Simulation summary

| Compound | Space group | Case | expt. | Method | Remark | Result |
|---|---|---|---|---|---|---|
| monoclinic RbBSe3 | P2_1/c | +0.8% (100) biaxial strain | RbBSe3 (P21/c): a = 7.279, b = 12.385, c = 6.169 Å (X-ray diffraction, on the paper's own axes) | r²SCAN | - | lattice parameter along the a axis 7.322 angstrom; lattice constant b 12.60 angstrom; c-axis length 6.274 angstrom; density 3.951 g cm⁻³; mean distance to the closest neighbouring atom 2.358 angstrom; minimum first-shell coordination distance d_min of Se 2.048 angstrom |
| RbInH4 | I-4m2 | - | - | MACE-MPA-0+D3(BJ) (machine-learned potential) | without LO-TO splitting | highest optical phonon frequency at Γ 1645 1/cm |
| CuGaSSe | Cc | +2.4% biaxial strain in the (100) plane, other dimensions held | - | RPBE | - | strain energy per atom 9.881 meV atom⁻¹; average in-plane normal stress (+ tensile, − compressive) 2.773 GPa |
| rhombohedral ordered W0.75Mo0.25 | R-3m | +1.2% (11-20) biaxial strain | - | PET-MAD-S 1.6 (machine-learned potential) | - | atomic volume 16.1 Å³/atom |
| tetragonal BiPrTe2Cl2 | P4mm | - | - | PBE+D3(BJ) | - | atomic volume 27.3 Å³/atom |
| trigonal ordered Mg0.5Zn0.5Se | P3m1 | +0.8% (0001) biaxial strain | - | PET-OMAD-S+D3(BJ) (machine-learned potential) | - | atomic volume 23.7 Å³/atom |
| α-SnSe | Pnma | - | band gap 0.9 eV (orthorhombic GeS type) | GW (G₀W₀@PBE) | - | computed energy band gap 0.76 eV |
| B2 HgLi | - | - | - | PBEsol | doubtful; without LO-TO splitting | highest optical phonon frequency at Γ 278 1/cm |
| Ga2SeS | P3m1 | at 4.5 GPa | - | rev-vdW-DF2 | - | atomic volume 21.4 Å³/atom |
| WO3 | Pm-3m | - | WO3 (P21/c): bulk modulus 27 GPa | MACE-MPA-0 (machine-learned potential) | - | bulk modulus B 208 GPa |
| monoclinic Mo2NbW | P2/m | - | - | SevenNet-l3i5 (machine-learned potential) | - | bulk modulus B 245 GPa |
| rhombohedral ordered In0.5Al0.5P0.5As0.5 | R3m | - | - | MACE-MPA-0 (machine-learned potential) | without LO-TO splitting | highest optical phonon frequency at Γ 407 1/cm |
| cubic ordered Nb0.5Ta0.5Mo | Fm-3m | - | - | PBEsol | - | density 11.86 g cm⁻³; mean distance to the closest neighbouring atom 2.767 angstrom; lattice parameter along the a axis 6.390 angstrom; mean distance d_avg of the 8 nearest atoms from the Ta site 2.767 angstrom |
| tetragonal Nb2LaAgO7 | I-4m2 | at p = 10 GPa | Nb2LaAgO7 (I41/acd) at ambient pressure: volume 14.63 Å³/atom (diffraction) | PET-MAD-S 1.6 (machine-learned potential) | - | atomic volume 13.5 Å³/atom |
| orthorhombic ordered PtGe0.5Si0.5 | Pmn2_1 | - | - | LDA | - | atomic volume 15.4 Å³/atom |
| cubic IrMo2 | Fm-3m | - | - | PBE | - | heat of formation 0.54 eV per atom |
| trigonal ScBN2 | P3m1 | - | - | SevenNet-l3i5 (machine-learned potential) | - | C11 182.9 GPa; C12 194.4 GPa; C13 109.2 GPa; C33 324.1 GPa; C44 -56.14 GPa |
| cubic CuRbSe | F-43m | - | - | SevenNet-l3i5 (machine-learned potential) | without LO-TO splitting | highest optical phonon frequency at Γ 159 1/cm |
| orthorhombic ordered W0.25Mo0.75Te2 | Pmm2 | -0.8% (010) biaxial strain | - | rev-vdW-DF2 | - | lattice parameter along the a axis 3.507 angstrom; lattice constant b 14.13 angstrom; c-axis length 6.075 angstrom; density 8.235 g cm⁻³; mean distance to the closest neighbouring atom 2.727 angstrom; minimum first-shell coordination distance d_min of Te 2.726 angstrom |
| hexagonal Cd3Li | P6_3/mmc | - | - | revPBE | - | atomic volume 20.2 Å³/atom |
| alpha-magnesium antimonide | - | (10-10) plane strained biaxially by -3%, remaining dimensions unchanged | - | PBEsol | - | minimum optical phonon frequency ω_min at the Γ point (imaginary modes negative) 80.47 1/cm |
| H2CoO2 | P-3m1 | -1.5% biaxial strain in the (0001) plane, other dimensions held | - | r²SCAN | doubtful: the average over energy may be far from the value at the Fermi level itself, and can even change the other way | D(E) averaged from about 0.2 eV below to about 0.2 eV above E_F 0.972 states/eV per atom |
| tetragonal PbCsBrCl2 | P4/mmm | - | - | GLLB-SC | - | directionally averaged hole effective mass (harmonic mean) 0.222 mₑ |
| tetragonal MgCaNH | I4_1md | - | - | PBE+D3(BJ) | doubtful | directionally averaged hole effective mass (harmonic mean) 1.133 mₑ |